Ni₅PTl (P4/mmm)
functional: DFT-LDA
volume: 12.0 Å³/atom

CaCs₂S₄Zn₂ (C2/m)
functional: optPBE-vdW
volume: 27.2 Å³/atom

HfAg (P4/nmm)
functional: DFT (PBEsol)
volume: 18.7 Å³/atom

Tl2MnF4 (I4/mmm)
functional: DFT (r2SCAN)
volume: 17.5 Å³/atom

CsNaOsO4 (I-4), -1% uniaxial strain along [001]
functional: PET-OMat-S (machine-learned potential)
volume: 24.5 Å³/atom

AlCu₂GaSSe₃ (P1)
functional: DFT (r2SCAN)
volume: 20.9 Å³/atom

Mg14Si5O24 (Pbam), +1% biaxial strain in the (001) plane
functional: PET-MAD-S 1.6+D3(BJ) (machine-learned potential)
volume: 9.8 Å³/atom
experimental value: unstrained Mg14Si5O24 (Pbam): volume = 9.72 Å³/atom (diffraction)

C₄H₅N₃O₅ (P1̄)
functional: rVV10
volume: 9.5 Å³/atom
experimental value: volume = 9.84 Å³/atom (170 K, diffraction)

MgPtGa (I4mm)
functional: DFT (r2SCAN)
volume: 15.7 Å³/atom

SSe₉Ti₃Zr₂ (P3m1)
functional: r2SCAN+D3(BJ)
volume: 23.0 Å³/atom

Y2ZnIn (Amm2)
functional: BEEF-vdW
volume: 26.0 Å³/atom

alpha-magnesium pyrovanadate
functional: hybrid DFT (HSE06)
volume: 11.7 Å³/atom
experimental value: volume = 11.74 Å³/atom (diffraction)